Computed values

ZrNbSi2Sb2 in P4mm was studied in rev-vdW-DF2, where its atomic volume equals 19.3 Å³ per atom.
Au2InSn2Sb in P-4m2, No. 115 was studied in GGA-PBEsol, where its atomic volume equals 24.8 Å³ per atom.
Within HSE, In2Al2As3P in R3m, No. 160 is found to have an atomic volume of 24.9 Å³ per atom.
RbCu3Se2 in P-3m1 was studied in GGA-PBEsol, where its heat of formation equals -0.37 eV per atom.
Within r²SCAN, Li3VTe4 in P-43m is found to have an average electron effective mass of 1.92 m_0.
Within PBEsol0, RbCrS2 in R3m, No. 160 (remark: without LO-TO splitting) is found to have a highest phonon wavenumber at q = 0 (without LO–TO splitting) of 356 cm-1.
Within HSE, MgZn3Se3Te in R3m, No. 160 is found to have an atomic volume of 25.5 Å³ per atom.
BaAuSn in Imm2, No. 44 was studied in MS1, where its mean density of states in a window of roughly ±0.2 eV centred on E_F equals 0.338 states/eV per atom.
Within PBEsol+DMFT, Hf2Mo in P4/mmm is found to have a largest paramagnetic-state d-shell local moment at long times of 0.234 μB, a max. instantaneous d moment of 1.763 μB and a mass enhancement m*/m of 1.082.
Within HSE, Cd4MgHgSe5Te in Cm is found to have a heat of formation of -0.75 eV per atom.
Within r²SCAN+SOC, Zr4PdPtSi4 in C2/m, No. 12 is found to have a heat of formation of -1.04 eV per atom.
Within HSE, Zn2SSe in I4_1/amd, No. 141 (at 2 gigapascals) is found to have an atomic volume of 17.3 Å³ per atom.
Cu2Au2Ag in C2/c, No. 15 was studied in GGA-PBEsol, where its longitudinal sound velocity v_l (polycrystalline) equals 3.752 km s⁻¹, its shear sound speed (polycrystalline) equals 1.462 km s⁻¹ and its Debye temperature from elastic constants equals 200.9 K.
MnCo in Pmma, No. 51 (+1% biaxial strain parallel to (001), zero out-of-plane strain) was studied in GGA-PBEsol (remark: without LO-TO splitting), where its highest phonon wavenumber at q = 0 (without LO–TO splitting) equals 302 cm-1.
Within HSE, SnLa2TiO6 in P2_1/c, No. 14 is found to have an atomic volume of 14.3 Å³ per atom.
Within MACE-MPA-0 (machine-learned potential), Pd5Pb in R32, No. 155 is found to have an atomic volume of 16.8 Å³ per atom.
Within GGA-PBEsol, HgTl2SnI4 in C2/m, No. 12 is found to have a Debye temperature from elastic constants of 102.5 K.
rhombohedral tricalcium silicate in R3m, No. 160 (+1% uniaxial deformation along [0001], cell otherwise fixed) was studied in r²SCAN, where its average nearest-neighbor distance equals 1.956 Å, its shortest bond length from Si to its first coordination sphere equals 1.623 Å and its maximum first-shell bond length around silicon equals 1.660 Å.
Within rMS-RPBEl, PdGe (palladium monogermanide) in P2_13, No. 198 is found to have an atomic volume of 15.6 Å³ per atom. Experimentally, PdGe (Pnma) has a volume of 15.75 Å³/atom (diffraction).
Sr2TiSnO6 in I4/m, No. 87 was studied in GGA-PBEsol, where its lowest zone-centre optic mode frequency (negative when imaginary) equals -38.09 cm-1.
Within DD-r²SCANH, MgZnS2 in Cm, No. 8 is found to have a calculated band gap E_g of 4.72 eV.
Ti2CoAl3 in R-3m, No. 166 (in the Ti2AgAl3 lattice) was studied in r²SCAN, where its mean density of states in a window of roughly ±0.2 eV centred on E_F equals 0.956 states/eV per atom.
Within r²SCAN, BaCu2In in R-3m, No. 166 (in the BaPt2In lattice) is found to have a mean density of states in a window of roughly ±0.2 eV centred on E_F of 0.587 states/eV per atom, an average Fermi velocity of 5.060 10⁵ m/s, a direction-averaged Drude plasma frequency of 4.753 eV, an ω_p (basal plane) of 5.591 eV, a ρ_0λ averaged over transport directions of 14.96 10⁻¹⁶ Ω m² and a bulk resistivity × MFP, basal plane of 11.48 10⁻¹⁶ Ω m².
Within revTPSS, GeBi2Te4 in R-3m, No. 166 (-0.5% uniaxial deformation along [0001]) is found to have a calculated band gap E_g of 0.66 eV. In the lab, unstrained GeBi2Te4 (R-3m) shows a band gap of 0.2 eV (0 K).
Within rigid-ion Morse (force field), Sc2ZnSnO6 in R3 (+1% uniaxial strain along [0001]) is found to have an atomic volume of 11.6 Å³ per atom.
Co2SbAsS2 in P21 (+3% uniaxial strain along [001]) was studied in HSE, where its maximum first-shell bond length around antimony equals 2.513 Å and its average lateral strain equals -0.318 %.
Within r²SCAN, Ba4O3 in P-43m (+2.4% biaxial strain in the (111) plane) (remark: without LO-TO splitting) is found to have a highest phonon wavenumber at q = 0 (without LO–TO splitting) of 322 cm-1.
Within PET-MAD-S 1.6 (machine-learned potential), Zn3Se2S in Cmc21 is found to have a mixing energy relative to ZnS and ZnSe in the P63mc structure of 5.202 meV per atom.
LuBiO4 in C2/c was studied in r²SCAN, where its lowest zone-centre optic mode frequency (negative when imaginary) equals 83.97 cm-1.
hexagonal perovskite barium nickelate (-3% uniaxial deformation along [0001], cell otherwise fixed) was studied in GGA-PBEsol, where its energy relative to the unstrained structure equals 9.767 meV per atom and its longitudinal stress in uniaxial tension (+) or compression (−) equals -8.324 GPa.
Ba4Y3BiO10 in P1 was studied in r²SCAN, where its Debye temperature from elastic constants equals 230.8 K.
Ta3Cr in P4/mmm, No. 123 (in the Ta3W lattice) was studied in PBEsol+DMFT, where its largest paramagnetic-state d-shell local moment at long times equals 0.944 μB, its max. instantaneous d moment equals 2.264 μB and its mass enhancement m*/m equals 1.385.